KHfCl<sub>3</sub> (potassium hafnium chloride) [P6<sub>3</sub>/mmc, No. 194] by DFT-PBEsol -> mean atomic volume 25.1 A^3/atom
Au2Ag3 [R-3m] by MS-PBEl -> mean atomic volume 17.0 A^3/atom
Be2Cd3SSe4 [I-4m2], -3% biaxial strain in the (001) plane by DFT-HSE06 -> mean atomic volume 22.3 A^3/atom
MgCd3Zn2S6 [P3m1], -1% biaxial strain in the (11-20) plane by PET-MAD-S 1.6 (machine-learned potential) -> mean atomic volume 22.8 A^3/atom
TiNbSi<sub>4</sub> (titanium niobium silicide) [C2/m, No. 12], ε<sub>biax</sub> = -1.5% in the (001) plane by DFT-r2SCAN -> mean atomic volume 14.3 A^3/atom
NiGe<sub>4</sub> (nickel germanide) [P3<sub>1</sub>21, No. 152] by SevenNet-0 (machine-learned potential) -> mean atomic volume 17.3 A^3/atom
intermetallic UNi<sub>4</sub>Zn [F-43m, No. 216], ε<sub>biax</sub> = +1.6% in the (001) plane by SevenNet-l3i5 (machine-learned potential) -> mean atomic volume 13.6 A^3/atom
C24H12 [P21/c] by r2SCAN+rVV10 -> mean atomic volume 9.4 A^3/atom; vs measured: volume 9.85 Å³/atom (diffraction)
MoCsBr6 [R-3m, No. 166] by DFT-HSE06 -> mean atomic volume 38.3 A^3/atom
Pt7Pd [Fm-3m], +1.5% biaxial strain in the (001) plane by DFT-PBEsol -> mean atomic volume 15.1 A^3/atom
C<sub>2</sub>H<sub>6</sub>Hg [P2<sub>1</sub>/c, No. 14], at a pressure of 1 GPa by r2SCAN+D3(BJ) -> mean atomic volume 9.6 A^3/atom
SrZnIn [C2/m] by PET-OMAD-S (machine-learned potential) -> mean atomic volume 25.6 A^3/atom
InNbF8 [Amm2] by r2SCAN+rVV10 -> mean atomic volume 12.0 A^3/atom
Hf2ZrNbS8 [P3m1], +1.6% uniaxial strain along [1-100] by rev-vdW-DF2 -> mean atomic volume 21.6 A^3/atom
W<sub>2</sub>TiVO<sub>8</sub> (tungsten titanium vanadium oxide) [Cmmm, No. 65] by DFT-r2SCAN (remark: not the ground state) -> mean atomic volume 10.7 A^3/atom
MgB<sub>2</sub>Se<sub>4</sub> [I4/m, No. 87] by DFT-PBEsol -> mean atomic volume 19.8 A^3/atom